| Compound | Space group | System | Functional | Remark | Result | measured |
|---|---|---|---|---|---|---|
| K₃F₂Cl | No. 71 | - | DFT (r2SCAN) | - | highest zone-centre vibration of the computed cell 244.3 cm⁻¹ | - |
| ordered Ba₀.₅Ca₀.₅AgP | No. 164 | - | DFT-PBEsol | - | highest zone-centre vibration of the computed cell 292.2 cm⁻¹ | - |
| BaCaSbH | P-6m2 | - | hybrid DFT (HSE06) | - | highest zone-centre vibration of the computed cell 791.5 cm⁻¹ | - |
| CuAl₅O₈ | No. 216 | - | DFT (r2SCAN) | - | highest zone-centre vibration of the computed cell 824.6 cm⁻¹ | - |
| TiSiO4 | I41/amd | - | DFT (r2SCAN) | - | highest zone-centre vibration of the computed cell 1030 cm⁻¹ | - |
| RbTl₂CO₃F | No. 11 | - | DFT-PBEsol | - | highest zone-centre vibration of the computed cell 1398 cm⁻¹ | - |
| ordered Zn₀.₅Cd₀.₅Al₂O₄ | No. 12 | - | DFT (r2SCAN) | - | highest zone-centre vibration of the computed cell 744.8 cm⁻¹ | - |
| CoNiCuIn | Pmmm | - | PET-OMat-S (machine-learned potential) | - | highest zone-centre vibration of the computed cell 260.1 cm⁻¹ | - |
| MgSnO3 | Amm2 | - | DFT (r2SCAN) | - | highest zone-centre vibration of the computed cell 763.1 cm⁻¹ | - |
| PdPtSn₂ | No. 31 | - | MACE-MPA-0 (machine-learned potential) | - | highest zone-centre vibration of the computed cell 170.4 cm⁻¹; energy of mixing from PdSn and PtSn in the Pnma structure -7.853 meV/atom | - |
| ordered Si₀.₂₅Ge₀.₇₅C | No. 215 | - | DFT (r2SCAN) | - | highest zone-centre vibration of the computed cell 789.8 cm⁻¹; energy of mixing from SiC and GeC in the F-43m structure 5.353 meV/atom | - |
| dipotassium diselenide | No. 194 | - | DFT (r2SCAN) | - | highest zone-centre vibration of the computed cell 255.4 cm⁻¹ | - |
| ordered Cs₀.₅Rb₀.₅I | No. 187 | - | DFT-PBEsol | - | highest zone-centre vibration of the computed cell 78.32 cm⁻¹ | - |
| HfCo2In | Immm | - | MACE-MPA-0 (machine-learned potential) | - | highest zone-centre vibration of the computed cell 223.3 cm⁻¹ | - |
| CaBiSbTiO₆ | No. 146 | - | DFT (r2SCAN) | - | highest zone-centre vibration of the computed cell 680.4 cm⁻¹ | - |
| half-Heusler TiPdGe | - | - | DFT-PBEsol | - | highest zone-centre vibration of the computed cell 271.2 cm⁻¹ | - |
| KNaZnTe₂ | No. 119 | - | DFT (r2SCAN) | - | highest zone-centre vibration of the computed cell 246.5 cm⁻¹ | - |
| Sr₂IrPtC₂ | No. 47 | - | MACE-MPA-0 (machine-learned potential) | - | highest zone-centre vibration of the computed cell 967.1 cm⁻¹ | - |
| KRbIn₂As₂O | No. 8 | - | DFT (r2SCAN) | - | highest zone-centre vibration of the computed cell 582.9 cm⁻¹; energy of mixing from Rb2In2As2O and K2In2As2O in the C2/m structure 1.778 meV/atom | - |
| ordered Zn₀.₅Cd₀.₅S₀.₅Se₀.₅ | No. 26 | - | DFT (r2SCAN) | - | highest zone-centre vibration of the computed cell 305.5 cm⁻¹ | - |
| ZrVSn | No. 139 | - | SevenNet-0 (machine-learned potential) | doubtful: it relaxed to a cell whose proportions differ from the given one's by over 8% | highest zone-centre vibration of the computed cell 241.4 cm⁻¹ | - |
| CsBaBi | No. 129 | - | hybrid DFT (HSE06) | - | highest zone-centre vibration of the computed cell 106.7 cm⁻¹ | - |
| Hf₂WAu | No. 65 | - | PET-MAD-S 1.6 (machine-learned potential) | - | highest zone-centre vibration of the computed cell 169.3 cm⁻¹ | - |
| Cs₂CuAgPo₂ | No. 115 | - | WC | - | highest zone-centre vibration of the computed cell 119.6 cm⁻¹ | - |
| SrPbO₂ | No. 99 | - | vdW-DF3-opt1 | - | highest zone-centre vibration of the computed cell 415.3 cm⁻¹ | - |
| nickel carbodiimide | No. 166 | -3% (0001) biaxial strain | MACE-MPA-0 (machine-learned potential) | - | highest zone-centre vibration of the computed cell 1960 cm⁻¹; energy relative to the unstrained cell 11.95 meV/atom; mean in-plane stress, positive in tension -6.861 GPa | - |
| Zn3HgSe4 | Amm2 | - | vdW-DF3-opt2 | - | highest zone-centre vibration of the computed cell 217.3 cm⁻¹; energy of mixing from HgSe and ZnSe in the P42/mnm structure 19.30 meV/atom | - |
| rock-salt yttrium monosulfide | No. 225 | - | DFT (LDA) | - | highest zone-centre vibration of the computed cell 310.5 cm⁻¹; Poisson's ratio (Hill average) 0.306; longitudinal speed of sound in a polycrystal 5.923 km/s; transverse speed of sound in a polycrystal 3.128 km/s; elastic Debye temperature 384.2 K | Poisson's ratio = 0.284 (single crystal, isotropic average of ultrasonic single-crystal elastic constants), longitudinal speed of sound = 5.79 km/s (from the elastic constants, on a single crystal), transverse speed of sound = 3181 m/s (NaCl type, polycrystal), Debye temperature = 358 K (single crystal, calorimetric, low-temperature specific heat) |
| Ba₄CuAu₃ | No. 187 | - | PET-OMAD-S (machine-learned potential) | - | highest zone-centre vibration of the computed cell 131.9 cm⁻¹; energy of mixing from BaCu and BaAu in the P63/mmc structure -9.325 meV/atom | - |
| LaYCu₂O₆ | No. 155 | - | MACE-MPA-0 (machine-learned potential) | - | highest zone-centre vibration of the computed cell 520.4 cm⁻¹ | - |
| WSO₂ | No. 65 | - | PET-MAD-S 1.6 (machine-learned potential) | - | highest zone-centre vibration of the computed cell 911.5 cm⁻¹ | - |
| AgBS₂ | No. 122 | - | hybrid DFT (HSE06) | - | highest zone-centre vibration of the computed cell 673.2 cm⁻¹ | - |